First-principles data

When Cs$_{2}$UO$_{4}$ in No. 139 (+0.75% biaxial strain in the (001) plane) is calculated with PET-OMat-S+D3(BJ) (machine-learned potential), the average volume per atom is 20.8 A^3/atom. We ran GGA-PBEsol on Mn$_{2}$Co$_{4}$AlSn in No. 166 and found that its average volume per atom is 12.0 A^3/atom. We ran GGA-PBEsol on Fe$_{7}$Pt$_{9}$ in No. 139 (remark: not the ground state) and found that its average volume per atom is 13.6 A^3/atom. When Sr2In6Si in P-3m1 is calculated with MACE-MPA-0 (machine-learned potential), the average volume per atom is 27.7 A^3/atom. When Mg$_{6}$SnO$_{8}$ in No. 225 (+1.5% biaxial strain in the (001) plane) is calculated with HSE, the average volume per atom is 10.5 A^3/atom. When Zr$_{2}$ZnN in No. 63 is calculated with MACE-MPA-0 (machine-learned potential), the average volume per atom is 15.7 A^3/atom. When AuZn$_{5}$ in No. 38 is calculated with GGA-PBEsol, the average volume per atom is 14.5 A^3/atom. We ran r²SCAN on Hf$_{4}$Pt$_{4}$TlInSb$_{2}$ in No. 82 and found that its average volume per atom is 21.4 A^3/atom. When 9R-ZnS is calculated with LDA, the average volume per atom is 18.7 A^3/atom. When ZnS (P63mc) is measured, the volume is 19.81 Å³/atom (diffraction). We ran GGA-PBEsol on perovskite LaNiO$_{3}$ in No. 167 and found that its average volume per atom is 10.9 A^3/atom. In the lab, it shows a volume of 11.25 Å³/atom (diffraction). When Sc$_{2}$Ru$_{3}$Co in No. 166 is calculated with GGA-PBEsol, the average volume per atom is 15.1 A^3/atom. When Ni$_{6}$ZnPb in No. 187 is calculated with r²SCAN, the average volume per atom is 12.3 A^3/atom. We ran r2SCAN+D3(BJ) on CSe$_{2}$ in No. 136 and found that its average volume per atom is 30.7 A^3/atom. We ran PET-OMat-S (machine-learned potential) on MnOs$_{6}$Ga$_{6}$ in No. 71 (remark: doubtful: it relaxed to a cell whose proportions differ from the given one's by over 8%) and found that its average volume per atom is 16.1 A^3/atom. We ran r²SCAN on Pb$_{3}$Ag$_{2}$Zn$_{2}$P$_{4}$ in No. 164 and found that its average volume per atom is 21.8 A^3/atom. When Cr2CdC in Cm (spins parallel) is calculated with LDA (remark: doubtful), the average volume per atom is 11.7 A^3/atom. When Hg$_{2}$TlAlCl$_{4}$ in No. 8 is calculated with r²SCAN, the average volume per atom is 32.5 A^3/atom. We ran PET-OMat-S (machine-learned potential) on SrCaIrPtSn$_{4}$ in No. 38 (-1% biaxial strain in the (001) plane) and found that its average volume per atom is 24.1 A^3/atom. We ran PET-OMat-S (machine-learned potential) on Cr2TaMoC4 in Pmm2 (Pmm2 order with 67% unlike pairs) and found that its average volume per atom is 9.6 A^3/atom. We ran r²SCAN on Mg$_{2}$HgZnSeTe$_{3}$ in No. 38 and found that its average volume per atom is 31.0 A^3/atom. We ran GGA-PBEsol on MgIn$_{2}$SnAs$_{4}$ in No. 42 and found that its average volume per atom is 27.9 A^3/atom. When YCu in No. 63 is calculated with optB88-vdW, the average volume per atom is 21.6 A^3/atom. When cubic WO$_{3}$ is calculated with HSE, the average volume per atom is 13.6 A^3/atom. In experiments on WO3 (P21/c), the volume is 13.24 Å³/atom (diffraction). When Pb$_{3}$SnCd$_{2}$S$_{6}$ in No. 164 is calculated with MACE-MPA-0 (machine-learned potential), the average volume per atom is 24.5 A^3/atom.